Calculated properties

AuPd [P4/mmm] (on the lattice of AuCu) was studied in DFT (PBE), where its electronic DOS in a window of about ±0.2 eV centered on the Fermi energy equals 0.734 states/eV per atom, its G<sub>H</sub> equals 43.50 GPa, its VRH-averaged elastic modulus E equals 123.6 GPa, its elastic stiffness constant C<sub>11</sub> equals 300.7 GPa, its elastic stiffness constant C<sub>12</sub> equals 215.7 GPa and its elastic stiffness constant C<sub>13</sub> equals 260.1 GPa.
Within rev-vdW-DF2, boron nitride [Fmm2] (-3% uniaxial strain parallel to [010]) is found to have a V/N of 8.7 Å3/atom. In the lab, unstrained BN (F-43m) shows a volume of 5.91 Å³/atom (diffraction).
Within PBE+D4, Ga<sub>2</sub>AlSbAs<sub>2</sub> [Imm2] is found to have a V/N of 24.9 Å3/atom.
La<sub>2</sub>IrSn<sub>4</sub> [Amm2] (under biaxial strain of +2% in the (010) plane) was studied in DFT (PBEsol), where its V/N equals 26.6 Å3/atom.